Na3WO4Cl (P4/nmm): calculated and measured properties

Lattice constant c
- calculated, LAK: 5.264 Å
- calculated, PBE0: 5.356 Å
- calculated, PBE: 5.407 Å
- calculated, optB88-vdW: 5.322 Å
- calculated, PBEsol: 5.321 Å
- calculated, r²SCAN: 5.31 Å
- calculated, RPBE: 5.535 Å
- calculated, LDA: 5.195 Å
- calculated, vdW-DF3-opt2: 5.311 Å
- calculated, HSE06: 5.359 Å
- calculated, B3LYP: 5.389 Å
- calculated, PBE+U: 5.411 Å
- calculated, r2SCAN+D3: 5.269 Å
- calculated, r2SCAN+D4: 5.289 Å
- lab: 5.36 Å (293 K, diffraction)

Volume
- calculated, r2SCAN0: 16.24 Å³/atom
- calculated, r2SCANh: 16.36 Å³/atom
- calculated, r²SCAN: 16.44 Å³/atom
- calculated, LAK: 16.05 Å³/atom
- calculated, LDA: 15.5 Å³/atom
- calculated, HSE06: 16.84 Å³/atom
- calculated, HSEsol: 16.3 Å³/atom
- calculated, PBE: 17.37 Å³/atom
- calculated, vdW-DF3-opt2: 16.52 Å³/atom
- calculated, r2SCAN+D3: 16.1 Å³/atom
- calculated, rVV10: 16.62 Å³/atom
- calculated, PBE0: 16.83 Å³/atom
- calculated, PBEsol: 16.6 Å³/atom
- calculated, PBE+U: 17.38 Å³/atom
- lab: 16.83 Å³/atom (293 K, diffraction)

Lattice constant a
- calculated, RPBE: 7.771 Å
- calculated, HSE06: 7.523 Å
- calculated, B3LYP: 7.565 Å
- calculated, r2SCANh: 7.452 Å
- calculated, AM05: 7.573 Å
- calculated, PBEsol: 7.493 Å
- calculated, r2SCAN+rVV10: 7.419 Å
- calculated, r2SCAN+D3: 7.417 Å
- calculated, HSE06+D3: 7.386 Å
- calculated, PBE0: 7.52 Å
- calculated, PBE: 7.603 Å
- calculated, LDA: 7.328 Å
- calculated, BEEF-vdW: 7.62 Å
- calculated, r²SCAN: 7.466 Å
- lab: 7.518 Å (293 K, diffraction)